Calculated properties

CaLiCl3 [Cmc21] (+2.25% shear strain between [001] and [010]) was studied in DD-PBE0, where its calculated band gap equals 8.19 eV.
Within r2SCAN meta-GGA, Hg3BeTe4 [P-4m2] (remark: doubtful) is found to have a calculated band gap of 0.17 eV.
Ba2SrAl2SnO9 [P-3m1] was studied in SCAN, where its calculated band gap equals 0.00 eV.
Within r2SCAN meta-GGA, RbCrI3 [C2/m] (spins alternating (001) planes) is found to have a calculated band gap of 0.15 eV.
Ga2MgGeN4 [I-42m] was studied in r2SCAN meta-GGA, where its calculated band gap equals 2.58 eV.
WHf4S4Se6 [P3m1] was studied in HSE06 hybrid DFT, where its calculated band gap equals 0.00 eV.
Within SOGGA11-X, stannite CdCu2SiTe4 (-4.5% biaxial strain in the (100) plane) is found to have a calculated band gap of 2.76 eV.
IrCo3TaNb [R3m] was studied in HSE06 hybrid DFT, where its calculated band gap equals 0.00 eV.
Within r2SCAN0, Na2AlGaSSe3 [P1] (on the lattice of Cu2AlGaSSe3) is found to have a calculated band gap of 4.48 eV.
Within HSE06 hybrid DFT, Rh4Ti4AsP3 [P-43m] is found to have a calculated band gap of 1.70 eV.
Cd4PbSe5 [Imm2] (-3% uniaxial strain along [001]) was studied in HSE06 hybrid DFT, where its calculated band gap equals 1.93 eV.
Within HSEsol, SrW2O6 [C2/m] is found to have a calculated band gap of 2.46 eV.
Within MN12-SX, MgSc2SiO6 [R-3] is found to have a calculated band gap of 6.68 eV.
As measured, N2 (Pa-3) has an optical gap of 8.5 eV (film, 6 K, VUV absorption). elemental nitrogen (N) [P63/mmc] was studied in GW (G0W0@HSE06), where its calculated band gap equals 13.97 eV.
rhombohedral BiAlO3 [R3c] was studied in HSE06 hybrid DFT, where its calculated band gap equals 4.21 eV.
Within MGGAC, Zr3Hf2Se4Te6 [Cm] is found to have a calculated band gap of 0.00 eV.